Experimentally, bulk ThOS (P4/nmm) has a band gap of 2.22 eV (single crystal, single-crystal optical absorption).
Q: What does HSE give for the (100) surface of ThOS in P4/nmm (3.9 Å film)?
A: The computed min. direct gap is 4.653 eV.

Q: What does HSE06@PBE give for the orthorhombic Al2GaPAs2(010) surface in Imm2 (18.0 Å film)?
A: The computed min. direct gap is 2.299 eV.

Q: What does GGA-PBE give for the tetragonal ZnCdTe2(110) surface in I-42d (6.7 Å film)?
A: The computed min. direct gap is 1.714 eV.

As measured, MgTe (P63mc) has a band gap of 3.49 eV (β, wurtzite, direct).
Q: What does DFT-LDA give for wurtzite magnesium telluride?
A: The computed min. direct gap is 2.157 eV.

Task: estimate the HSE result for the rhombohedral AlGaIn3Sb5(11-20) surface in R3m (9.0 Å film).
Answer: computed min. direct gap 1.485 eV

Task: estimate the HSE result for the tetragonal Al2GaAs3(100) surface in I-4m2 (4.0 Å film).
Answer: computed min. direct gap 2.612 eV

Task: estimate the GGA-PBEsol result for the orthorhombic ZnHgCdTe3(010) surface in Imm2 (6.7 Å film).
Answer: computed min. direct gap 1.224 eV

When bulk CdF2 (Fm-3m) is measured, the smallest direct gap is 8.7 eV.
Q: What does HSE06@PBE give for the fluorite cadmium fluoride(111) surface in Fm-3m (12.5 Å film)?
A: The computed min. direct gap is 5.478 eV.